orthorhombic ordered ScHf0.5Zr1.5Al3 in Imm2, #44 by PBEsol → volume per atom 19 Å³ per atom
tetragonal BaTeSe2 in P4mm, #99 by r2SCAN → volume per atom 32 Å³ per atom
In in I4/mmm by r²SCAN-L → volume per atom 27 Å³ per atom [observed: volume 25.49 Å³/atom (diffraction)]
triclinic In3Hg2Li3Se3S5 in P1, #1 by SevenNet-0 (machine-learned potential) → volume per atom 26 Å³ per atom